First-principles data

r2SCAN predicts that In2Al2PSb3 (R3m) (remark: doubtful: the gap is so narrow that the bands may be crossed or inverted) has a calculated VBM–CBM gap of 0.1 eV.
When unstrained AgAlS2 (I-42d) is measured, the volume is 20.80 Å³/atom (diffraction). HSE06 gives chalcopyrite AgAlS2 ((001) biaxial strain, ε = +1.2%) a V/N of 21 Å³ per atom.
r2SCAN gives trigonal silver dicyanamide (AgC2N3) (+2.25% shear, axes [0001] and [11-20]) a mean nearest-neighbor separation of 1.334 angstrom, a shortest bond length from Ag to its first coordination sphere of 2.052 angstrom and a longest Ag–neighbour distance in the first coordination sphere of 2.056 angstrom.
r2SCAN gives IrB (P-6m2) a V/N of 11 Å³ per atom.